Calculated properties

Crystal & Symmetry & Case & experiment & Functional & Remark & Result \\
\hline
Al$_2$BiO$_6$Sc & R3 & - & - & r²SCAN+rVV10 & - & electron band mass 0.60 m₀ \\
Mo$_3$SSe$_7$W & - & 2D form, biaxial strain ε$_∥$ = +2% & - & PBE & - & electron band mass 0.43 m₀ \\
Al1 Bi2 Fe1 O6 & R3 & ε_[11̄00] = +2.4%, uniaxial & - & HSE06 & not the ground state & net spin moment 0.50 μB/atom \\
In$_2$Sb$_2$Se$_3$Te$_3$ & Pm & - & - & PBE+D3(BJ) & - & V/N 29.5 Å3/atom \\
MnNaO$_2$ & P$\bar{1}$ & - & ordered moment = 2.92 μB (for Mn, neutron powder diffraction) & PBE & - & maximum atom-resolved spin moment 3.063 Bohr magnetons \\
wurtzite SZn & P6$_3$mc & wurtzite starting geometry & - & SevenNet-l3i5 (machine-learned potential) & - & ΔE (vs. P63mc phase) 6.67 meV/atom \\
K2Li3GaO4 & P21/c & -1.6% biaxial strain in the (001) plane & - & PBE & - & longest K–neighbour distance in the first coordination sphere 3.120 angstrom; strain component in the direction normal to (001) 1.064 % \\
HgZn3S4 & P3m1 & - & - & Stillinger-Weber (force field) & - & compression modulus 83 GPa \\
Ge$_2$MgO$_6$Zn & R3 & +1.5% isotropic strain within the (0001) plane & - & rigid-ion Morse (force field) & - & E$_{strain}$ 6.425 meV/atom; average of the two in-plane principal stresses (tension taken as positive) 6.851 GPa \\
AlGeMn$_3$ & Pm$\bar{3}$m & 10 GPa & - & r2SCAN & - & net spin moment 2.09 μB/atom \\
HfO$_4$Ti & P2$_1$2$_1$2 & -3% isotropic strain within the (001) plane & - & PBE & - & V/N 11.1 Å3/atom \\
MnLa2Se2Te2 & - & sheet & - & PBE & - & electron affinity χ 5.02 eV \\
CMnTa & I$\bar{4}$m2 & - & - & PBE & not the ground state & mean density of states in a window of roughly ±0.2 eV centred on E$_F$ 0.553 states/eV per atom; spin polarization near E$_F$ -35.15 %; maximum atom-resolved spin moment 2.055 Bohr magnetons \\
Cs2PbClF6 & Fm-3m & - & - & PBEsol & - & mean density of states in a window of roughly ±0.2 eV centred on E$_F$ 0.883 states/eV per atom \\
Cl$_2$IK$_3$ & P$\bar{6}$m2 & 2 GPa & - & LDA & without LO-TO splitting & highest phonon wavenumber at q = 0 (without LO–TO splitting) 218 1/cm \\
Na2PdC2 & P-3m1 & +1.2% biaxial strain in the (0001) plane & - & PBEsol & - & lowest optical phonon frequency at Γ (imaginary shown as negative) 84.27 1/cm \\